- InGa2As3 [P63mc], on the lattice of InGa2Sb3: DFT (PBE) average nearest-neighbor distance ⟨d_NN⟩ 2.717 Å, average As-site bond length (4 nearest neighbors) 2.755 Å
- InScN2 [Cm]: DFT (PBE) (remark: doubtful: it includes the strain energy of another functional's geometry) formation energy from the elements -0.75 eV atom⁻¹
- SnSiO4 [P-3m1]: DFT (PBE) electron effective mass 0.42 mₑ
- Nb2TiVO8 [Cm]: DFT (PBE) computed VBM–CBM gap 0.00 eV
- Cd2ZnS2Se [P3m1], +2.25% shear strain between [0001] and [1-100]: DFT (PBE) E_strain 0.673 meV atom⁻¹, shear stress τ 0.379 GPa
- MgY2NiAg [Cmmm], +4.5% biaxial strain in the (100) plane: DFT (r2SCAN) near-Fermi-level density of states (DOS, window half-width ≈ 0.2 eV) 0.770 states/eV per atom
- Fe2BiLaO6 [R32], at 2.5 GPa: DFT (PBEsol) cell parameter a 5.435 Å, lattice parameter c 12.94 Å, ρ 8.363 g/cc, average nearest-neighbor distance ⟨d_NN⟩ 2.022 Å, shortest bond length from Fe to its first coordination sphere 1.922 Å, first-shell Fe bond distance (max.) 1.940 Å
- gold [Im-3m]: r²SCAN+rVV10 volume per atom 17.4 Å3/atom; vs measured: Au (Fm-3m): volume 16.88 Å³/atom (293 K, diffraction)
- GaBAsSb [R3m]: DFT (PBEsol) ρ 5.913 g/cc, average nearest-neighbor distance ⟨d_NN⟩ 2.251 Å, cell parameter a 3.289 Å, lattice parameter c 24.93 Å, average B-site bond length (4 nearest neighbors) 2.093 Å
- Fe2Cr2C [P4/mmm], uniaxial strain ε = -2% along [001]: DFT (LDA) (remark: doubtful: the average over energy may be far from the value at the Fermi level itself, and can even change the other way) near-Fermi-level density of states (DOS, window half-width ≈ 0.2 eV) 0.911 states/eV per atom
- Fe3NiO4 [Pmmm], +2% biaxial strain in the (001) plane: DFT (PBEsol) computed VBM–CBM gap 0.00 eV
- AlGaSc2N4 [R3m], at 3 GPa: DFT (PBE) (remark: without LO-TO splitting) top zone-centre optical mode 699 1/cm